Calculated properties

1. CuNaS (No. 129), biaxial ε∥ = +2%, (001) plane: r2SCAN meta-GGA (remark: without LO-TO splitting) highest phonon wavenumber at q = 0 (without LO–TO splitting) 266 cm-1
2. Al2NiTa (No. 139): PET-OMat-S (machine-learned potential) (remark: without LO-TO splitting) highest phonon wavenumber at q = 0 (without LO–TO splitting) 314 cm-1
3. InO3Sc (No. 194): GGA-PBEsol (remark: without LO-TO splitting) highest phonon wavenumber at q = 0 (without LO–TO splitting) 634 cm-1
4. InBNP (P3m1): PET-OMAD-S+D3(BJ) (machine-learned potential) (remark: without LO-TO splitting) highest phonon wavenumber at q = 0 (without LO–TO splitting) 808 cm-1
5. cubic strontium disilicide, biaxial ε∥ = -1.5%, (111) plane: PET-OMat-S (machine-learned potential) (remark: without LO-TO splitting) highest phonon wavenumber at q = 0 (without LO–TO splitting) 420 cm-1
6. ordered Sn0.25Si0.75 (No. 160), uniaxial strain ε = +1.5% along [11-20]: r2SCAN meta-GGA (remark: without LO-TO splitting) highest phonon wavenumber at q = 0 (without LO–TO splitting) 472 cm-1
7. Co3In2 (No. 164): SevenNet-0 (machine-learned potential) (remark: not the ground state; without LO-TO splitting) highest phonon wavenumber at q = 0 (without LO–TO splitting) 209 cm-1
8. O5TiW (No. 107): GGA-PBE (remark: without LO-TO splitting) highest phonon wavenumber at q = 0 (without LO–TO splitting) 999 cm-1
9. AgNa2O2Tl (No. 107): GGA-PBE (remark: without LO-TO splitting) highest phonon wavenumber at q = 0 (without LO–TO splitting) 495 cm-1
10. CdMg2Se4Zn (No. 6): PET-OMat-S (machine-learned potential) (remark: without LO-TO splitting) highest phonon wavenumber at q = 0 (without LO–TO splitting) 297 cm-1
11. Mg3STe2 (No. 119): MACE-MPA-0 (machine-learned potential) (remark: without LO-TO splitting) highest phonon wavenumber at q = 0 (without LO–TO splitting) 294 cm-1
12. WSeTe (P-6m2): rev-vdW-DF2 (remark: without LO-TO splitting) highest phonon wavenumber at q = 0 (without LO–TO splitting) 287 cm-1
13. CrSr2Te6Ti (No. 164): MACE-MPA-0 (machine-learned potential) (remark: without LO-TO splitting) highest phonon wavenumber at q = 0 (without LO–TO splitting) 239 cm-1
14. willemite-II Si3N4 (I-43d): GGA-PBEsol (remark: without LO-TO splitting) highest phonon wavenumber at q = 0 (without LO–TO splitting) 920 cm-1 [lab value: Si3N4 (beta, P63/m): highest zone-centre phonon 1045 cm⁻¹ (ceramic, 300 K, micro-Raman)]
15. Hg2Te3Zn (No. 44), biaxial ε∥ = +1.5%, (010) plane: r2SCAN meta-GGA (remark: without LO-TO splitting) highest phonon wavenumber at q = 0 (without LO–TO splitting) 167 cm-1
16. FH7Mg4 (No. 38): PET-MAD-S 1.6 (machine-learned potential) (remark: without LO-TO splitting) highest phonon wavenumber at q = 0 (without LO–TO splitting) 1515 cm-1
17. cubic zinc sulfide: DFT-LDA (remark: without LO-TO splitting) highest phonon wavenumber at q = 0 (without LO–TO splitting) 295 cm-1 [lab value: highest zone-centre phonon 277 cm⁻¹ (Raman scattering at room temperature)]
18. wurtzite gallium phosphide (No. 186), uniaxial ε_[11-20] = +1%, ε⊥ = 0: GFN1-xTB (tight binding) (remark: without LO-TO splitting) highest phonon wavenumber at q = 0 (without LO–TO splitting) 311 cm-1 [lab value: unstrained GaP (F-43m): highest zone-centre phonon 364.8 cm⁻¹ (far-infrared ellipsometry)]
19. Ba2LiGaO4 (P4/mmm): SevenNet-0 (machine-learned potential) (remark: without LO-TO splitting) highest phonon wavenumber at q = 0 (without LO–TO splitting) 821 cm-1
20. AlBNP (No. 156): GGA-PBEsol (remark: without LO-TO splitting) highest phonon wavenumber at q = 0 (without LO–TO splitting) 853 cm-1
21. ordered Sn0.5Ge0.25Si0.25 (No. 25): GGA-PBE (remark: without LO-TO splitting) highest phonon wavenumber at q = 0 (without LO–TO splitting) 329 cm-1
22. CsCl-type cobalt monosilicide: GGA-PBE (remark: without LO-TO splitting) highest phonon wavenumber at q = 0 (without LO–TO splitting) 265 cm-1 [lab value: CoSi (B20 cubic, P213): highest zone-centre phonon 423.4 cm⁻¹ (single crystal, 40 K, inelastic neutron scattering)]
23. Br6CsLi4Rb (No. 12): GGA-PBEsol (remark: without LO-TO splitting) highest phonon wavenumber at q = 0 (without LO–TO splitting) 334 cm-1
24. WSe2, sheet, +3% biaxial strain in its plane: GGA-PBE (remark: without LO-TO splitting) highest phonon wavenumber at q = 0 (without LO–TO splitting) 289 cm-1